We ran DFT-r2SCAN on terbium scandate (space group Pnma) and found that its clamped-ion dielectric permittivity ε(∞) is 4.39, its lowest optical phonon frequency is 82 cm^-1, its frequency of the highest optical mode at the Γ point (LO–TO splitting included) is 694 cm^-1, its largest principal refractive index is 2.12 and its largest principal component of the Born dynamical charge on scandium is 4.16 e. In the lab, it shows an electronic permittivity of 4.2 (single crystal, oscillator fit of polarized infrared reflectivity).

We ran DFT-r2SCAN on barium thorate (space group Imma) and found that its clamped-ion dielectric permittivity ε(∞) is 4.00, its frequency of the lowest-lying optic mode at the zone centre is 59 cm^-1, its frequency of the highest optical mode at the Γ point (LO–TO splitting included) is 692 cm^-1 and its average frequency of the IR-active modes is 88 cm^-1.

When calcium zirconium borate (space group R-3) is calculated with DFT-r2SCAN, the clamped-ion dielectric permittivity ε(∞) is 3.29, the frequency of the lowest-lying optic mode at the zone centre is 157 cm^-1 and the frequency of the highest optical mode at the Γ point (LO–TO splitting included) is 1392 cm^-1.

We ran DFT-r2SCAN on Ca2ScNbO6 (calcium scandium niobium oxide) (space group R3) and found that its clamped-ion dielectric permittivity ε(∞) is 4.40, its frequency of the lowest-lying optic mode at the zone centre is 161 cm^-1, its frequency of the highest optical mode at the Γ point (LO–TO splitting included) is 802 cm^-1 and its average frequency of the IR-active modes is 235 cm^-1.

When cubic lead magnesium tungstate is calculated with DFT-r2SCAN, the clamped-ion dielectric permittivity ε(∞) is 5.95, the frequency of the lowest-lying optic mode at the zone centre is -126 cm^-1 and the frequency of the highest optical mode at the Γ point (LO–TO splitting included) is 849 cm^-1.

We ran DFT-r2SCAN on ZnBa2I2Cl4 (space group Fmm2) and found that its clamped-ion dielectric permittivity ε(∞) is 3.52.

When RbMgAlF6 (rubidium magnesium aluminum fluoride) (space group Imma) is calculated with DFT-r2SCAN, the clamped-ion dielectric permittivity ε(∞) is 1.92, the lowest optical phonon frequency is 26 cm^-1 and the frequency of the highest optical mode at the Γ point (LO–TO splitting included) is 716 cm^-1.

When Ca3AsN (space group P6_3/mmc) is calculated with DFT-r2SCAN, the clamped-ion dielectric permittivity ε(∞) is 8.13.

We ran DFT-r2SCAN on Ba2LaVO6 (space group Cmc21) and found that its clamped-ion dielectric permittivity ε(∞) is 3.53, its frequency of the lowest-lying optic mode at the zone centre is 55 cm^-1, its frequency of the highest optical mode at the Γ point (LO–TO splitting included) is 856 cm^-1 and its average frequency of the IR-active modes is 126 cm^-1.

We ran DFT-r2SCAN on Sc2Mo3O12 (space group Ia-3d) and found that its clamped-ion dielectric permittivity ε(∞) is 3.33, its lowest optical phonon frequency is 37 cm^-1, its frequency of the highest optical mode at the Γ point (LO–TO splitting included) is 981 cm^-1, its largest principal refractive index is 1.83 and its largest principal component of the Born dynamical charge on scandium is 6.32 e.

We ran DFT-r2SCAN on NbO2Cl (space group Ama2) and found that its clamped-ion dielectric permittivity ε(∞) is 4.93.

When LiCaAs (space group P63/mmc) is calculated with DFT-r2SCAN, the clamped-ion dielectric permittivity ε(∞) is 8.08.

When elpasolite GaKRb2F6 is calculated with DFT-r2SCAN, the clamped-ion dielectric permittivity ε(∞) is 2.05, the frequency of the lowest-lying optic mode at the zone centre is -40 cm^-1 and the frequency of the highest optical mode at the Γ point (LO–TO splitting included) is 549 cm^-1.

When MgNiO3 (space group R-3) is calculated with DFT-r2SCAN, the clamped-ion dielectric permittivity ε(∞) is 7.26, the frequency of the lowest-lying optic mode at the zone centre is 280 cm^-1 and the frequency of the highest optical mode at the Γ point (LO–TO splitting included) is 700 cm^-1.

We ran DFT-PBEsol on CsAcO2 (cesium actinium oxide) (space group R3m) and found that its clamped-ion dielectric permittivity ε(∞) is 4.09, its frequency of the lowest-lying optic mode at the zone centre is 35 cm^-1, its frequency of the highest optical mode at the Γ point (LO–TO splitting included) is 422 cm^-1, its ε_ionic is 15.3 and its average frequency of the IR-active modes is 101 cm^-1.

We ran DFT-r2SCAN on BaAg2S2 (barium silver sulfide) (space group P-3m1) and found that its clamped-ion dielectric permittivity ε(∞) is 6.42, its lowest optical phonon frequency is 52 cm^-1, its frequency of the highest optical mode at the Γ point (LO–TO splitting included) is 255 cm^-1 and its in-phase vibration frequency of Ag and its periodic replicas is 67 cm^-1.

When n = 3 Ruddlesden-Popper Ti3Ca4O10 is calculated with DFT-r2SCAN, the clamped-ion dielectric permittivity ε(∞) is 5.08, the frequency of the lowest-lying optic mode at the zone centre is 44 cm^-1, the frequency of the highest optical mode at the Γ point (LO–TO splitting included) is 807 cm^-1 and the average frequency of the IR-active modes is 65 cm^-1.

We ran DFT-r2SCAN on LuGaF6 (space group P42/mcm) and found that its clamped-ion dielectric permittivity ε(∞) is 2.44, its frequency of the lowest-lying optic mode at the zone centre is 15 cm^-1 and its frequency of the highest optical mode at the Γ point (LO–TO splitting included) is 638 cm^-1.

When sodium hexafluorobismuthate (space group R-3) is calculated with DFT-r2SCAN, the clamped-ion dielectric permittivity ε(∞) is 2.08, the frequency of the lowest-lying optic mode at the zone centre is 87 cm^-1 and the frequency of the highest optical mode at the Γ point (LO–TO splitting included) is 598 cm^-1.

We ran DFT-r2SCAN on BaSiN2 (space group Cmce) and found that its clamped-ion dielectric permittivity ε(∞) is 4.90, its frequency of the lowest-lying optic mode at the zone centre is 78 cm^-1, its frequency of the highest optical mode at the Γ point (LO–TO splitting included) is 1077 cm^-1 and its average frequency of the IR-active modes is 166 cm^-1.

When tungsten oxytribromide (space group C2/m) is calculated with DFT-r2SCAN, the clamped-ion dielectric permittivity ε(∞) is 5.48, the lowest optical phonon frequency is 25 cm^-1, the frequency of the highest optical mode at the Γ point (LO–TO splitting included) is 747 cm^-1, the largest principal refractive index is 2.69 and the largest principal component of the Born dynamical charge on tungsten is 11.49 e.

We ran DFT-r2SCAN on alpha-sodium hydroxide (space group Cmcm) and found that its clamped-ion dielectric permittivity ε(∞) is 2.23, its frequency of the lowest-lying optic mode at the zone centre is -212 cm^-1 and its frequency of the highest optical mode at the Γ point (LO–TO splitting included) is 3773 cm^-1.

We ran DFT-r2SCAN on CdRb2Cl2F2 (space group I4/mmm) and found that its clamped-ion dielectric permittivity ε(∞) is 2.54.

We ran DFT-r2SCAN on Sc2Cd3Ge3O12 (space group Ia-3d) and found that its clamped-ion dielectric permittivity ε(∞) is 3.97, its frequency of the lowest-lying optic mode at the zone centre is 61 cm^-1, its frequency of the highest optical mode at the Γ point (LO–TO splitting included) is 827 cm^-1 and its average frequency of the IR-active modes is 117 cm^-1.

We ran DFT-r2SCAN on LiBiCl4 (lithium bismuth chloride) (space group P2_1/c) and found that its clamped-ion dielectric permittivity ε(∞) is 3.91.

When Li4HgP2 (lithium mercury phosphide) (space group Immm) is calculated with DFT-r2SCAN, the clamped-ion dielectric permittivity ε(∞) is 5.14.

We ran DFT-r2SCAN on Al2CdSiAs4 (space group I-42m) and found that its clamped-ion dielectric permittivity ε(∞) is 9.58.

When YBr4O3Cl (space group Pc) is calculated with DFT-r2SCAN, the clamped-ion dielectric permittivity ε(∞) is 4.09.

We ran DFT-r2SCAN on SnBrF (space group Cmcm) and found that its clamped-ion dielectric permittivity ε(∞) is 6.06.

We ran DFT-r2SCAN on NaOH·2H2O (space group Amm2) and found that its clamped-ion dielectric permittivity ε(∞) is 2.25.

When Cs2LiBiF6 (cesium lithium bismuth fluoride) (space group Fm-3m) is calculated with DFT-HSE06, the clamped-ion dielectric permittivity ε(∞) is 2.44, the lowest optical phonon frequency is -137 cm^-1 and the maximum vibrational wavenumber is 432 cm^-1.

We ran DFT-r2SCAN on hexagonal mercury(II) oxide and found that its clamped-ion dielectric permittivity ε(∞) is 5.72.